Calculated properties

orthorhombic SrPbCuO₃ in Imm2; DFT-PBEsol; enthalpy of formation -1.54 eV/atom
rhombohedral BiSbSeTe₂ in R3m, two-dimensional crystal, number of layers: 1; rev-vdW-DF2; enthalpy of formation -0.18 eV/atom
Bi3Se4 in R-3m, sheet, 1 layer; PBE+D4 (remark: doubtful: it includes the strain energy of another functional's geometry); enthalpy of formation -0.28 eV/atom
trigonal PtS₂ (platinum disulphide) in P3̄m1; rVV10 (remark: doubtful: it includes the strain energy of another functional's geometry); enthalpy of formation -0.45 eV/atom [experiment: formation enthalpy -108.8 kJ/mol]
tetragonal Mo₂Co₂Ni in I4/mmm; DFT-r2SCAN (remark: doubtful: it includes the strain energy of another functional's geometry); enthalpy of formation 0.17 eV/atom
CuPt-ordered InGaAs2 in R3m; DFT-PBE; enthalpy of formation -0.28 eV/atom
monoclinic Ge₃SiO₈ in C2; LAK (remark: doubtful: it includes the strain energy of another functional's geometry); enthalpy of formation -2.15 eV/atom
monoclinic HfZr₅C₂N₄ in Pm; DFT-PBEsol; enthalpy of formation -1.67 eV/atom
Sn2PbGeSe4, sheet; DFT (LDA) (remark: doubtful); enthalpy of formation -0.28 eV/atom
InGaN2 in I-42d; RPBE (remark: doubtful: it includes the strain energy of another functional's geometry); enthalpy of formation -0.14 eV/atom
monoclinic In₃Al₂N₅ in Cm; PET-OMat-S+D3(BJ) (machine-learned potential); enthalpy of formation -0.59 eV/atom
L12 PtCu₃; optB88-vdW (remark: doubtful: it includes the strain energy of another functional's geometry); enthalpy of formation -0.14 eV/atom [experiment: formation enthalpy -43.2 kJ/mol]
cubic spinel zinc indate; DFT-r2SCAN (remark: doubtful: it includes the strain energy of another functional's geometry); enthalpy of formation -1.78 eV/atom
ZnCdHg10Te12 in P1; rev-vdW-DF2; enthalpy of formation -0.21 eV/atom
rhombohedral CdHgZn₃S₅ in R3m; DFT-PBEsol; enthalpy of formation -0.62 eV/atom
TiSi2-type titanium digermanide; optB88-vdW (remark: doubtful: it includes the strain energy of another functional's geometry); enthalpy of formation -0.27 eV/atom
orthorhombic Ta₃Nb₃Sn₂ in Pmm2; DFT (LDA) (remark: doubtful: it includes the strain energy of another functional's geometry); enthalpy of formation -0.11 eV/atom
monoclinic W₅S₆Se₄ in Cm; PBE+D3(BJ); enthalpy of formation -0.78 eV/atom
monoclinic HfZrTi₄N₆ in C2; SCAN (remark: doubtful: it includes the strain energy of another functional's geometry); enthalpy of formation -1.94 eV/atom
In3GaO6 in R3; DFT-PBE; enthalpy of formation -1.55 eV/atom
monoclinic NaLiTaNbO₆ in C2; DFT-PBE; enthalpy of formation -2.60 eV/atom
tetragonal NdRh₂Si₂ in I4/mmm; MACE-MPA-0 (machine-learned potential); enthalpy of formation -1.10 eV/atom
monoclinic YScGa₄N₆ in Cm; SevenNet-l3i5 (machine-learned potential); enthalpy of formation -0.84 eV/atom
trigonal GaAlTe₂ in P3m1, two-dimensional crystal, number of layers: 1; PBE+D3(BJ); enthalpy of formation -0.24 eV/atom
Cu2Sb-type MnAlGe in P4/nmm; DFT-PBEsol; enthalpy of formation -0.24 eV/atom
rhombohedral SnPbSi₆ in R3m; MACE-MPA-0 (machine-learned potential); enthalpy of formation 0.21 eV/atom
In2AlSb3 in I-4m2; SevenNet-0 (machine-learned potential); enthalpy of formation -0.13 eV/atom
tetragonal LaB₅C in P4mm; DFT-PBE; enthalpy of formation -0.33 eV/atom
YGaO3 in R3c; SevenNet-0 (machine-learned potential); enthalpy of formation -2.70 eV/atom
monoclinic BiSb₃Se₂Te₂S₂ in Cm; PBE+D4; enthalpy of formation -0.25 eV/atom
orthorhombic Zn₃Ag₅ in Amm2; DFT-PBEsol; enthalpy of formation -0.05 eV/atom
tetragonal SnF₄ (stannic fluoride) in I4/mmm, two-dimensional crystal, number of layers: 1; PET-MAD-S 1.6+D3(BJ) (machine-learned potential); enthalpy of formation -2.55 eV/atom